Benchmark for C2H6K3O8P (P-1)

Volume. Calculations give 11.87 Å³/atom with r2SCAN+rVV10. Experiment gives 12.35 Å³/atom (296 K, diffraction).